Computed values

ordered W0.75Mo0.25S2 in Imm2 by GGA-PBE => calculated energy band gap 0.95 eV; vs observed: W0.75Mo0.25S2 (alloy, P63/mmc): band gap = 2.27 eV (1 layer, 300 K, scanning tunnelling spectroscopy)
MgZnSe2 in Fd-3m by PBE0 => calculated energy band gap 1.98 eV
In2AlBi3 in P3m1 by PBEsol+D3(BJ) => calculated energy band gap 0.00 eV
SnZnO2 in P3m1, on the lattice of CdZnO2 by HSE03 => calculated energy band gap 0.00 eV
cubic SrF2 in Fm-3m, -2% biaxial strain in the (110) plane by GW (G₀W₀@PBE) => calculated energy band gap 10.23 eV
Ge2N2O in Cmc2_1 by revPBE => calculated energy band gap 2.68 eV
SiC in P3m1, -1.5% biaxial strain in the (10-10) plane by r²SCAN => calculated energy band gap 2.00 eV; vs observed: unstrained SiC (3C): band gap = 2.3 eV (indirect; same value listed for 0 K and room temperature)
LiTaO3 in Cmcm by HSE06@PBE => calculated energy band gap 5.52 eV; vs observed: LiTaO3 (R3c): band gap = 4.7 eV
BaPbHf2O6 in I-42m by GGA-PBE (remark: doubtful) => calculated energy band gap 3.34 eV
YZrFe2Co2 in Imm2 by GGA-PBE => calculated energy band gap 0.00 eV
Hf2WTiO8 in Pm, -2.4% biaxial strain in the (001) plane by revPBE => calculated energy band gap 0.00 eV
Fe4CoPtNi2 in P4/mmm by GGA-PBEsol => calculated energy band gap 0.00 eV
NbMo3As4 in Pm by GGA-PBEsol => calculated energy band gap 0.00 eV
ordered In0.5Ga0.5P in P3m1 by PBE0@PBE => calculated energy band gap 2.17 eV; vs observed: In0.5Ga0.5P (alloy, F-43m): band gap = 1.98 eV
Ni2AlSb in P4mm, +1.5% biaxial strain in the (100) plane by GGA-PBEsol => calculated energy band gap 0.00 eV
ordered Cs0.5Na0.5F in R-3m by HSE06@PBE => calculated energy band gap 7.52 eV
ZnIn2S4 in I-4, on the lattice of ZnGa2S4 by HSE06@PBE => calculated energy band gap 2.69 eV; vs observed: unstrained ZnIn2S4 (phase not stated): band gap = 2.4 eV
3R-MoSSe in R3m, +2% uniaxial strain along [11-20] by HSE06@PBE => calculated energy band gap 1.08 eV; vs observed: MoSSe (P3m1): band gap = 1.96 eV (film, 1 layer, 13 K, scanning tunnelling spectroscopy)
ordered In0.5Al0.5Sb in F-43m by HSE06@PBE => calculated energy band gap 1.16 eV
Rh in Fm-3m by optB88-vdW => calculated energy band gap 0.00 eV; vs observed: band gap = 0 eV (a metal, no gap)
TaVO5 in Cm, +4.5% uniaxial strain along [100], other dimensions held by GGA-PBEsol => calculated energy band gap 1.56 eV
LuYAl2O6 in Imm2 by GGA-PBEsol => calculated energy band gap 4.49 eV
LaCeH6 in R-3m by WC => calculated energy band gap 0.00 eV
Mn2GeMoO7 in Cm by GGA-PBEsol => calculated energy band gap 0.66 eV
Al3PAs2 in P3m1, on the lattice of Ga3PAs2 by r2SCANh => calculated energy band gap 2.17 eV
Ag3In2Sn in P4/mmm, +1.5% uniaxial strain along [100] by GGA-PBEsol => calculated energy band gap 0.00 eV
BaIn2 in P4/nmm, -4.5% uniaxial strain along [110], other dimensions held by HSE06 => calculated energy band gap 0.00 eV
WSTe in P-6m2 by LDA (remark: doubtful: the gap is so narrow that the bands may be crossed or inverted) => calculated energy band gap 0.03 eV
ordered Ge0.5Si1.5C3 in Cm, +1.2% biaxial strain in the (010) plane by GGA-PBE => calculated energy band gap 0.00 eV
La3Ni4Si4 in Immm, -1% biaxial strain in the (001) plane by GGA-PBEsol => calculated energy band gap 0.00 eV; vs observed: unstrained La3Ni4Si4 (Immm): band gap = 0 eV (a metal, no gap)
NaLaZr2O6 in P4/mmm by HSE06 => calculated energy band gap 4.66 eV
TaNb2VO10 in Amm2, +2% biaxial strain in the (100) plane by GGA-PBEsol => calculated energy band gap 1.66 eV